{"compound": "CaGaN", "space_group": "P4/nmm", "method": "MS-B86bl", "formation enthalpy [eV per atom]": -0.64}
{"compound": "LaGaSe2", "space_group": "Pmn2_1", "method": "hybrid DFT (HSE06)", "formation enthalpy [eV per atom]": -1.55}
{"compound": "SnSi3CGe3", "space_group": "Amm2", "method": "PET-OMAD-S (machine-learned potential)", "formation enthalpy [eV per atom]": 0.36}
{"compound": "ScTaO4", "space_group": "I-4m2", "method": "DFT (LDA)", "formation enthalpy [eV per atom]": -3.71}
{"compound": "MnSn2", "space_group": "I4/mcm", "method": "PET-OMat-S (machine-learned potential)", "formation enthalpy [eV per atom]": -0.04, "experiment": "formation enthalpy -27.4 kJ/mol (tetragonal, 298 K)"}
{"compound": "VPtGa", "space_group": "P-62m", "method": "hybrid DFT (HSE06)", "formation enthalpy [eV per atom]": -0.66}
{"compound": "cubic LaFeO3", "space_group": "Pm-3m", "method": "LAK", "remark": "doubtful: it includes the strain energy of another functional's geometry", "formation enthalpy [eV per atom]": -2.78, "experiment": "LaFeO3 (Pnma): formation enthalpy -1374 kJ/mol (298 K)"}
{"compound": "Al3ScO6", "space_group": "R-3", "method": "DFT (LDA)", "formation enthalpy [eV per atom]": -3.39}
{"compound": "KAuF4", "space_group": "I4/mcm", "method": "SevenNet-l3i5 (machine-learned potential)", "formation enthalpy [eV per atom]": -1.83}
{"compound": "Sc2SnP", "space_group": "Cmcm", "method": "DFT (PBEsol)", "formation enthalpy [eV per atom]": -1.06}
{"compound": "Ca2AuCu", "space_group": "P4/mmm", "method": "hybrid DFT (HSE06)", "formation enthalpy [eV per atom]": -0.37}
{"compound": "In6LuScO2", "space_group": "Fm-3m", "method": "DFT (PBEsol)", "formation enthalpy [eV per atom]": -0.35}
{"compound": "VTaMoRu", "space_group": "P4mm", "method": "hybrid DFT (HSE06)", "remark": "doubtful: it includes the strain energy of another functional's geometry", "formation enthalpy [eV per atom]": -0.40}
{"compound": "ZrAuZn2", "space_group": "Fm-3m", "method": "hybrid DFT (HSE06)", "formation enthalpy [eV per atom]": -0.31}
{"compound": "V3Co6ZnGa2", "space_group": "Immm", "method": "PET-OMat-S (machine-learned potential)", "formation enthalpy [eV per atom]": -0.26}
{"compound": "ordered Ba0.5Sr0.5O", "space_group": "P4/mmm", "method": "MS-B86bl", "formation enthalpy [eV per atom]": -2.51}
{"compound": "CsTaOBrCl3", "space_group": "P1", "method": "r²SCAN+D3(BJ)", "formation enthalpy [eV per atom]": -2.12}
{"compound": "VIrGa", "space_group": "P-62m", "method": "DFT (r2SCAN)", "formation enthalpy [eV per atom]": -0.53}
{"compound": "WPt2Cu", "space_group": "Pmmm", "method": "RPA@r²SCAN", "formation enthalpy [eV per atom]": -0.19}
{"compound": "Mg2Sc2Si2O", "space_group": "I4/mmm", "method": "DFT (PBEsol)", "formation enthalpy [eV per atom]": -1.10}
{"compound": "LaCuAl6", "space_group": "P4/mmm", "method": "DFT (LDA)", "formation enthalpy [eV per atom]": -0.29}
{"compound": "MoTiSe4", "space_group": "P-6m2", "method": "rVV10", "formation enthalpy [eV per atom]": -0.76}
{"compound": "HfCu5Al", "space_group": "P4/mmm", "method": "DFT (PBEsol)", "formation enthalpy [eV per atom]": 0.09}
{"compound": "ordered Mg0.5Hg0.5ThN2", "space_group": "Pmm2", "method": "MACE-MPA-0 (machine-learned potential)", "formation enthalpy [eV per atom]": -0.93}
{"compound": "NaAlS2", "space_group": "C2/c", "method": "MACE-MPA-0 (machine-learned potential)", "formation enthalpy [eV per atom]": -1.20}
{"compound": "Sn3Hg2PbS6", "space_group": "P-31m", "method": "r²SCAN+rVV10", "formation enthalpy [eV per atom]": -0.40}
{"compound": "SnPbSi", "space_group": "P3m1", "method": "DFT (LDA)", "formation enthalpy [eV per atom]": 0.22}
{"compound": "W2TiMoSe8", "space_group": "Pmm2", "method": "rVV10", "formation enthalpy [eV per atom]": -0.59}
{"compound": "Hf3Zn", "space_group": "P4/mmm", "method": "DFT (LDA)", "formation enthalpy [eV per atom]": -0.11}
{"compound": "In2Sb", "space_group": "P6_3/mmc", "method": "DFT (r2SCAN)", "formation enthalpy [eV per atom]": 0.01}
{"compound": "ordered In2S2Te0.5Se0.5", "space_group": "Imm2", "method": "PET-OMAD-S (machine-learned potential)", "formation enthalpy [eV per atom]": -0.48}
{"compound": "YSn2N3", "space_group": "P-3m1", "method": "DFT (PBEsol)", "formation enthalpy [eV per atom]": -0.27}